Simulation summary

- SiH3Br (space group Cmc21), at 3 GPa: evGW@r²SCAN calculated E_g 7.65 eV
- AsSiTi₆ (space group No. 200): DFT-PBEsol density of states N(E) averaged over approximately E_F ± 0.2 eV 1.459 states/eV per atom, G_H 59.80 GPa, E_VRH 156.9 GPa, elastic constant C11 247.5 GPa, elastic constant C12 84.73 GPa, elastic constant C44 48.56 GPa
- ZnGeIn4O8 (space group R3m): SevenNet-l3i5 (machine-learned potential) ΔE_f -1.40 eV atom⁻¹
- F₅Fr₂NbO (space group No. 107), -1.5% strain applied along the [100] axis: r²SCAN+rVV10 cell volume per atom 21.8 Å^3/atom
- Ag₂S₂Sr (space group No. 164): hybrid DFT (HSE06) ΔE_f -1.03 eV atom⁻¹
- HfSb₄Sc₂Ti₄Zr (space group No. 38): r²SCAN+SOC density of states N(E) averaged over approximately E_F ± 0.4 eV 0.791 states/eV per atom, mixing enthalpy with respect to I4mm ScHfTi₂Sb₂ and I4mm ScZrTi₂Sb₂ 0.196 meV/atom
- Sc5P4As (space group Immm): MS0 density of states N(E) averaged over approximately E_F ± 0.4 eV 0.101 states/eV per atom
- Nb₅Si (space group No. 65): DFT (LDA) (remark: doubtful: it includes the strain energy of another functional's geometry) ΔE_f -0.19 eV atom⁻¹
- AgAlCuPt (space group No. 216): DFT (r2SCAN) (remark: without LO-TO splitting) highest phonon wavenumber at q = 0 (without LO–TO splitting) 233 cm-1
- CdSn4Se5 (space group I4/m): DFT-PBEsol ρ_calc 6.366 g/cm³, avg. NN distance r_NN 2.874 Å, unit-cell edge length a 9.306 Å, unit cell dimension c 5.916 Å, ⟨d⟩ from the Se site to its 6 NNs 2.949 Å
- OSr (space group No. 194), cell parameters taken from BaO: DFT (r2SCAN) avg. NN distance r_NN 2.742 Å, ⟨d⟩ from the Sr site to its 6 NNs 2.742 Å
- Cu₂NbO₆Ta (space group No. 12): PBEsol+U (remark: doubtful: it includes the strain energy of another functional's geometry) mixing enthalpy with respect to C2/m CuNbO₃ and C2/m CuTaO₃ 2.572 meV/atom
- LuO₄Sb (space group No. 12): DFT-PBEsol (remark: without LO-TO splitting) highest phonon wavenumber at q = 0 (without LO–TO splitting) 824 cm-1
- As₂Ga₃Sb (space group No. 156), cell parameters taken from Al₃As₂Sb: r²SCANh calculated direct band gap 0.337 eV
- MgO₆SnY₂ (space group No. 148): SevenNet-0 (machine-learned potential) elastic constant C44 53.46 GPa, ν (Hill average) 0.260, v_L (polycrystal) 5.747 km s⁻¹, speed of sound (shear waves, polycrystal) 3.273 km s⁻¹, Debye temperature from elastic constants 461.8 K
- IrNb₄ (space group No. 87): vdW-DF-cx density of states N(E) averaged over approximately E_F ± 0.2 eV 0.645 states/eV per atom
- alpha-CTa₂ (space group No. 164): hybrid DFT (HSE06) cell volume per atom 13.7 Å^3/atom; vs lab value: volume 13.77 Å³/atom (293 K, diffraction)
- AlGaIn₂S₂Te₂ (space group No. 6): DFT-PBEsol ΔE_f -0.38 eV atom⁻¹
- CoFe₃Sn₈ (space group No. 89): HSEsol (remark: doubtful: the cell isn't fully relaxed) calculated E_g 0.00 eV
- Al₂CFe₂La₂ (space group No. 12), biaxially strained by +1.6% in the (001) plane: DFT-PBEsol (remark: without LO-TO splitting) highest phonon wavenumber at q = 0 (without LO–TO splitting) 849 cm-1
- Ti2TaMo3 (space group Cmmm), +2% uniaxial strain along [100], other dimensions held: DFT (r2SCAN) density of states N(E) averaged over approximately E_F ± 0.2 eV 1.476 states/eV per atom, E_strain 4.902 meV/atom, uniaxial normal stress (compression negative) 4.834 GPa
- AsSiSrZn₂ (space group No. 107): PET-OMAD-S (machine-learned potential) bulk modulus 61 GPa
- CuPt-ordered AlAs₂Ga, under 1.5 GPa pressure: MS2 calculated direct band gap 1.398 eV
- Ba₂NO₃Ta (space group No. 63): WC (remark: doubtful: it includes the strain energy of another functional's geometry) ΔE_f -2.75 eV atom⁻¹